formula	space group	system	observed	theory	calculated electronic band gap [eV]
Ag6AsPO8	No. 195	-	-	PBE	0.00
Pb3HfTi2O9	Cmmm	at 12 GPa	-	PBEsol	1.98
ScAuH2F2	No. 160	fixed LuAuH2F2 cell	-	PBE+D3(BJ)	0.00
Mg3Zn5O8	P3m1	+3% uniaxial strain along [1-100]	-	HSE06@PBE	2.85
NaSr3BiO6	R-3c	+1.2% uniaxial strain along [1-100]	-	PBE0@PBE	3.97
YScAl2O6	No. 164	-	-	HSEsol	5.55
brannerite-type ZnV2O6	-	-	band gap = 2.09 eV (powder, diffuse reflectance)	PW91	2.19
GaSBr	-	two-dimensional (2D) nanosheet, fixed CrSBr cell	-	HSE06	2.02
ordered Ni3Ge0.5Si0.5	No. 123	under biaxial strain of -3.6% in the (001) plane	-	PBEsol	0.00
cubic BaTiO3	-	-	band gap = 3.41 eV (thermal gap from high-temperature equilibrium conductivity (above 600 C), conductivity minimum vs PO2)	PBE	1.67
Ge2Al2Te5	No. 164	under biaxial strain of +2.4% in the (0001) plane	-	rev-vdW-DF2	0.00
LiHg6Cd	No. 123	-	-	PBE	0.00
ordered W0.5Mo0.5Se2	-	two-dimensional (2D) nanosheet	-	PBEsol	1.55
TeP2	No. 194	-	-	HSE03	0.00
ScCuSi	No. 189	-	-	PBEsol	0.00
GaAl5N3P3	No. 8	under biaxial strain of +1% in the (001) plane	-	PBE0@PBE	1.77